DFT results

PtPdSi2(010) (space group Pmn21, orthorhombic), film thickness 11.1 Å by r2SCAN meta-GGA => work function 4.90 eV
monoclinic InGaO3 (space group C2/m, monoclinic) by SevenNet-0 (machine-learned potential) => volume 12.8 Å³ per atom; vs lab value: InGaO3 (P63/mmc): volume = 11.42 Å³/atom (diffraction)
Mg2Cd2ZnHgTe6 (space group C2, monoclinic), Bi_Cd (site 1 of 2), 1/6 substitution by r2SCAN meta-GGA => lattice constant a 6.491 Å, lattice constant b 19.43 Å, lattice constant c 6.531 Å, mean distance from the doped site to its 4 nearest neighbours 3.049 Å, change in volume per atom 2.205 %
Ca3BN3(110) (space group P4/mmm, tetragonal), film thickness 7.5 Å by HSE06@PBE => computed band gap 1.81 eV
hexagonal diamond (C), (10-10)-oriented surface, H-terminated 8.7 Å slab by HSEsol => ionization energy 3.71 eV
TaNbC (space group P2/m, monoclinic), Cl_C (next to 2 Nb and 4 Ta), 12.5% chlorine, +1% biaxial epitaxial strain on (001), i.e. {10-10} referred to the hexagonal parent cell by DFT (PBEsol) => density of states within about 0.4 eV of the Fermi level 0.424 states/eV per atom
monoclinic HfO2 (space group P21/c), neutral O interstitial, 24-atom cell by HSE06@PBE => computed widest gap near the Fermi level 5.635 eV, computed gap between filled and empty levels 5.635 eV; vs lab value: undoped HfO2 (monoclinic, P21/c): band gap = 6.0 eV (approximate)
Hf2TiC3 (space group P2/m, monoclinic) by DFT-LDA => density of states within about 0.4 eV of the Fermi level 0.152 states/eV per atom